Calculated properties

Crystal; Symmetry; Case; Functional; Remark; Atomic volume [Å³ per atom]; observed
alpha-PbO2-type stannic oxide; #60; +2.4% uniaxial deformation along [001]; rigid-ion Morse (force field); -; 12; unstrained SnO2 (P42/mnm): volume 11.91 Å³/atom (diffraction)
C40 TiSi2; P6222; -; PET-MAD-S 1.6 (machine-learned potential); -; 14; TiSi2 (Fddd): volume 14.14 Å³/atom (diffraction)
Fe3MnTe4; #111; -; LDA; -; 21; -
Al4CoFe3; #123; under 8 GPa; EAM (force field); -; 13; -
V2TaGe2; #127; -1% uniaxial deformation along [100]; MACE-MPA-0 (machine-learned potential); -; 15; -
C14H14Cl2N2O4Pt; #15; under 1.5 GPa; rVV10; -; 10; C14H14Cl2N2O4Pt (C2/c) at ambient pressure: volume 10.99 Å³/atom (150 K, diffraction)
Co5NiCu4; P3m1; -; HSE; doubtful; 12; -
KScTe4; P4/nbm; -; LDA+U; -; 30; -
YScN2; C2; +1% biaxial strain in the (010) plane; GGA-PBEsol; -; 13; -
ZrAl2BaO6; #14; under 2.5 GPa; rigid-ion Morse (force field); -; 13; -
NiCo7Ru2; #156; under 20 GPa; GGA-PBEsol; -; 10; -
BiSn6As; #160; -; PET-OMat-S (machine-learned potential); -; 29; -
Co2Ga2Se5; P-3m1; -; optB88-vdW; -; 22; -
Fe2PtPdNi4; Pmm2; -; MACE-MPA-0 (machine-learned potential); -; 12; -
MoW4TaAs6; #156; -0.8% uniaxial deformation along [0001]; GGA-PBEsol; -; 17; -
Sr2Rh2Fe; Immm; -; GGA-PBEsol; not the ground state; 21; -